First-principles data

crystal & symmetry & case & method & remark & result & experimental value \\
\hline
SnCs2Cl2I2 & I4/mmm, no. 139 & (100) biaxial strain, ε = +0.8% & HISS+SOC & - & theoretical minimum direct band gap 2.134 eV; elastic strain energy 0.528 meV per atom; average in-plane normal stress (+ tensile, − compressive) 0.239 GPa & unstrained SnCs2Cl2I2 (I4/mmm): optical gap 2.62 eV \\
Zn2MgO3 & P3m1, no. 156 & (0001) plane strained biaxially by +3%, remaining dimensions unchanged & BEEF-vdW & - & theoretical minimum direct band gap 1.275 eV & Zn2MgO3 (alloy, P63mc): band gap 3.99 eV (film, optical transmission) \\
RhAgRb2F6 & Fm-3m, no. 225 & - & B1WC & - & theoretical minimum direct band gap 3.396 eV & - \\
ScYCSe & P63mc, no. 186 & - & HSE06 hybrid DFT & doubtful & theoretical minimum direct band gap 1.270 eV & - \\
TiCdSO6 & P312, no. 149 & - & mTASK & - & theoretical minimum direct band gap 3.841 eV & - \\
In2BaTeSe3 & C2, no. 5 & - & HISS+SOC & - & theoretical minimum direct band gap 2.870 eV & - \\
CdMgSeTe & I212121, no. 24 & - & optPBE-vdW & - & theoretical minimum direct band gap 1.222 eV & - \\
SnGeSe4 & C2/m & +1.5% biaxial strain in the (100) plane & DFT-LDA & doubtful: the gap is so narrow that the bands may be crossed or inverted & theoretical minimum direct band gap 0.164 eV & - \\
antifluorite Mg2Si & - & - & HISS & - & theoretical minimum direct band gap 2.918 eV & smallest direct gap 2.17 eV (roughly, at 77 K, by reflectivity) \\
SnSe2 & I-42d, no. 122 & -1.5% strain applied along the [110] axis & HSE06 hybrid DFT & - & theoretical minimum direct band gap 2.296 eV; elastic strain energy 0.241 meV per atom; uniaxial stress (+ tensile, − compressive) -0.146 GPa & unstrained SnSe2 (CdI2 type (C6), P-3m1): smallest direct gap 1.62 eV (direct transition, optical absorption) \\
HfZrTiS6 & Cm & +2.4% uniaxial strain along [010] & HSE06+D3(BJ) & - & theoretical minimum direct band gap 1.387 eV & - \\
IrTaO4 & I41md & - & SCAN0 & - & theoretical minimum direct band gap 3.565 eV & - \\
VCu3S3Se & R3m, no. 160 & ε = +1.5% along [11-20], all other strain components zero & r2SCAN meta-GGA & - & theoretical minimum direct band gap 1.448 eV & - \\
CsBrF2 & Pnnm & +1.5% biaxial strain in the (010) plane, other dimensions held & GGA-PBEsol & - & theoretical minimum direct band gap 3.511 eV & - \\
Ba2CdO3 & P-3m1 & - & mBEEF & - & theoretical minimum direct band gap 2.857 eV & - \\
GaLaSe2 & P21, no. 4 & (001) biaxial strain, ε = +3% & HSE06 hybrid DFT & - & theoretical minimum direct band gap 1.370 eV; elastic strain energy 16.19 meV per atom; average in-plane normal stress (+ tensile, − compressive) 3.282 GPa & - \\